Simulation summary

Task: estimate the DFT (PBEsol) result for Zn3N2 [R-3c].
Answer: average volume per atom 11.1 Å³ per atom

Q: What does DFT (r2SCAN) give for PbCdS2 [P3m1]?
A: The average volume per atom is 30.0 Å³ per atom.

Task: estimate the hybrid DFT (HSE06) result for CN [Pnnm].
Answer: average volume per atom 6.1 Å³ per atom

Task: estimate the DFT (PBEsol) result for Cd3S2Te [P63mc].
Answer: average volume per atom 27.7 Å³ per atom

Q: What does DFT (r2SCAN) give for Cd$_4$Mg$_3$S$_6$Se [R3m]?
A: The average volume per atom is 24.7 Å³ per atom.

Task: estimate the DFT (r2SCAN) result for PtNi$_2$Pb$_4$ [R$\bar{3}$m].
Answer: average volume per atom 21.6 Å³ per atom

Q: What does DFT (PBEsol) give for Nb12MoW3 [I4/mmm] (+1% biaxial strain in the (001) plane)?
A: The average volume per atom is 17.0 Å³ per atom.

Q: What does DFT (PBEsol) give for Ca$_2$Au$_2$Ag$_3$ [C2/m]?
A: The average volume per atom is 21.1 Å³ per atom.

Task: estimate the CHGNet 0.3.0 (machine-learned potential) result for IrF$_4$ [Fdd2] (pressure: 7.5 GPa).
Answer: average volume per atom 11.5 Å³ per atom

Q: What does optB86b-vdW give for Sn$_4$SSe$_3$ [C2/m] (-1.6% [001] uniaxial strain)?
A: The average volume per atom is 26.3 Å³ per atom.

Q: What does DFT (r2SCAN) give for fluorite-type SiO2 [Fm-3m]?
A: The average volume per atom is 7.8 Å³ per atom.
In the lab, SiO2 (P3221) shows a volume of 12.56 Å³/atom (diffraction).

Q: What does DFT (r2SCAN) give for K$_3$TeO$_3$F$_3$ [R3] (biaxial ε$_∥$ = -1.5%, (0001) plane)?
A: The average volume per atom is 16.9 Å³ per atom.

Q: What does PET-OMAD-S (machine-learned potential) give for Sc2TaCo [Imm2]?
A: The average volume per atom is 17.6 Å³ per atom.

Q: What does vdW-DF2 give for Pb$_3$Sn$_2$Se$_5$ [I4/mmm] (biaxial ε$_∥$ = -0.5%, (001) plane)?
A: The average volume per atom is 32.0 Å³ per atom.

Q: What does hybrid DFT (HSE06) give for PtNiCu$_3$Al$_5$ [P4mm]?
A: The average volume per atom is 13.2 Å³ per atom.

Q: What does DFT (PBEsol) give for HfTiIr4Zn2 [I4mm]?
A: The average volume per atom is 14.6 Å³ per atom.

Task: estimate the r2SCAN+D3(BJ)-ATM result for Hf$_4$TiSSe$_9$ [P3m1].
Answer: average volume per atom 24.5 Å³ per atom

Task: estimate the MEAM (force field) result for Cr3FeCo4 [I4/mmm].
Answer: average volume per atom 11.3 Å³ per atom

Q: What does DFT (r2SCAN) give for K$_2$TeCl$_4$Br$_2$ [I4/mmm]?
A: The average volume per atom is 30.9 Å³ per atom.

Task: estimate the DFT (PBEsol) result for Mg4ZnCdO6 [C2] (-1% uniaxial strain along [010]).
Answer: average volume per atom 10.1 Å³ per atom

Q: What does DFT (r2SCAN) give for Li8Cu [I4/mmm] (+2% biaxial strain in the (100) plane) (remark: doubtful)?
A: The average volume per atom is 18.1 Å³ per atom.

Q: What does DFT-LDA give for BaZnHgGa2 [Imm2]?
A: The average volume per atom is 21.7 Å³ per atom.

Task: estimate the DFT (PBEsol) result for Te [R$\bar{3}$] (pressure: 0.5 GPa).
Answer: average volume per atom 32.3 Å³ per atom
Measurements on Te (P3121) at ambient pressure find a volume of 33.94 Å³/atom (diffraction).

Task: estimate the DFT (PBEsol) result for NdVO$_3$ [Pm$\bar{3}$m].
Answer: average volume per atom 11.0 Å³ per atom
When it is measured, the volume is 11.77 Å³/atom (diffraction).